VW3Ir4 (Imm2) | DFT-PBEsol (remark: doubtful: the cell and its end members may not have kept one structure) | formation energy referenced to the Cmmm phases of VIr and WIr 20.77 meV atom⁻¹
GeSi10Sn3 (R3m), neutral V_Si defect (site 4 of 10), 42-atom cell, μi = μi(pure element) | PET-OMat-S (machine-learned potential) (remark: doubtful: a label or description may not fit the structure that was computed) | E_f 3.24 eV
CdPb2SnTe4(11-20) surface (R3m), slab thickness = 4.5 Å | DFT-r2SCAN | conduction band minimum below the vacuum level 3.73 eV
α-Rb2Te(110) surface, slab thickness = 9.4 Å | WC | valence band maximum below the vacuum level 2.70 eV; vs experiment: Rb2Te (phase not stated): ionisation energy = 3.7 eV (photoemission threshold)
Zr3S4Se2 (P-3m1), Te substituting for Se, 1 in 14 | rVV10 | substitutional energy 0.80 eV
F6LuRb3 (C2/m), Cl_F defect (3-fold site), 1/18 substitution | DFT-PBEsol | substitutional energy 1.84 eV
CdTe (C2) | MACE-MPA-0 (machine-learned potential) | cell volume per atom 32.2 Å³/atom; vs experiment: CdTe (F-43m): volume = 34.01 Å³/atom (diffraction)
P2SbSn4 (R-3m) | DFT-r2SCAN | cell volume per atom 25.3 Å³/atom
O5Ti2Zr3 (C2/m) | MACE-MPA-0 (machine-learned potential) | E_f -2.55 eV atom⁻¹
η-Ni3Ti(0001) surface, slab thickness = 14.4 Å | DFT (LDA) (remark: doubtful: it includes the strain energy of another functional's geometry) | surface energy per unit area 2.66 J/m²
IrTaTi2, (110) film, approximately 9 Å thick, with Ni on the outermost Ir sites | DFT-PBEsol | workfunction 4.24 eV
CoSO4 (Pnma) | PBE0 (remark: not the ground state) | calculated widest gap in the density of states around EF 5.600 eV | calculated gap between the highest occupied and lowest unoccupied levels 5.600 eV | largest local magnetic moment (spin contribution) 2.699 Bohr magnetons; vs experiment: ordered moment = 3.22 μB (for Co, 4.2 K, neutron diffraction)
Mo6TaW (P4/mmm), neutral Ta_Mo defect (site 3 of 3), 32-atom cell, μi = μi(pure element) | DFT-PBEsol | E_f -0.23 eV
Fe5GeNi6(001) surface (Immm), slab thickness = 15.7 Å | DFT-HSE06 (remark: doubtful: the cells may be in different spin or electronic states, so their differences needn't come from the stated change) | largest local magnetic moment (spin contribution) 3.391 Bohr magnetons
BaGa3Ni(100) surface (I4mm), slab thickness = 11.0 Å | DFT-PBEsol | D(E) averaged from about 0.2 eV below to about 0.2 eV above EF 0.683 states/eV per atom
Ir2MgSn2, (10-10) film, ~12 Å thick, indexed on the ordered crystal's axes, outermost Ir replaced by Ru | DFT-PBEsol | D(E) averaged from about 0.2 eV below to about 0.2 eV above EF 0.573 states/eV per atom
AsB2P(110) surface (I-42d), slab thickness = 11.5 Å | DFT-HSE06 | calculated direct gap Eg,dir 1.731 eV
Mo2Zn (P-3m1) | DFT-PBEsol | compression modulus 219 GPa
MgNi2Si2Y(10-10) surface (P-3m1), slab thickness = 7.0 Å | DFT-r2SCAN | mean nearest-neighbor separation 2.417 angstrom | slab thickness d between the centres of the outermost atoms 5.660 angstrom | minimum interatomic distance 2.198 angstrom
AuPd4(001) surface (Immm), slab thickness = 20.8 Å | r2SCAN+SOC (remark: doubtful: it includes the strain energy of another functional's geometry) | surface energy per unit area 1.87 J/m²
Hf2NiTa(110) surface (P4/mmm), slab thickness = 8.8 Å | DFT (LDA) | D(E) averaged from about 0.2 eV below to about 0.2 eV above EF 1.246 states/eV per atom
NbO, (110) film, approximately 10 Å thick, with W on the outermost Nb sites | DFT (LDA) | D(E) averaged from about 0.2 eV below to about 0.2 eV above EF 0.637 states/eV per atom
In4Rh3 (R-3m), neutral V_In defect (7-fold site), 28-atom host supercell | DFT-HSE06 | D(E) averaged from about 0.4 eV below to about 0.4 eV above EF 0.428 states/eV per atom
Nb8Rh(110) surface (I4/mmm), slab thickness = 6.8 Å | DFT-r2SCAN | D(E) averaged from about 0.2 eV below to about 0.2 eV above EF 1.109 states/eV per atom
In4Ga3AlN8 (Cmm2), C substituting for N (next to 3 Ga and 1 In), 1 in 16 | DFT-HSE06 | substitutional energy 3.55 eV
BaCa6Mg2 (P4/mmm) | DFT-HSE06 | D(E) averaged from about 0.4 eV below to about 0.4 eV above EF 0.925 states/eV per atom
In3Al3P5Sb (Pm), Pb substituting for In (next to 4 P), 1 in 6 | DFT-PBEsol | substitutional energy 1.38 eV
HgMgSe3TeZn2 (Cm) | DFT-HSE06 | volumetric mass density 5.570 g cm⁻³ | mean nearest-neighbor separation 2.541 angstrom | cell length a 8.397 angstrom | cell parameter along the b axis 8.454 angstrom | unit cell dimension c 7.360 angstrom | β angle of the conventional unit cell 124.7 °
MoSi3C4 (P1), neutral C vacancy (site 2 of 4), 32-atom cell, from the pure elements | AM05 (remark: doubtful: it includes the strain energy of another functional's geometry) | E_f 1.32 eV
AlTi3(001) surface (Pmmn), slab thickness = 10.1 Å | DFT-r2SCAN | workfunction 3.41 eV
AuCu I | DFT-r2SCAN | D(E) averaged from about 0.4 eV below to about 0.4 eV above EF 0.284 states/eV per atom | Hill shear modulus 33.61 GPa | Hill-averaged Young's modulus 94.14 GPa | elastic tensor component C11 186.1 GPa | elastic tensor component C12 140.5 GPa | elastic tensor component C13 149.6 GPa; vs experiment: AuCu (fcc, Fm-3m): Young's modulus = 102.97 GPa (polycrystal)
AgPd2AuO4 (P2/m), S substituting for O (3-fold site), 1 in 12 | LC-ωPBE+SOC (remark: doubtful) | calculated widest gap in the density of states around EF 5.285 eV | calculated gap between the highest occupied and lowest unoccupied levels 5.285 eV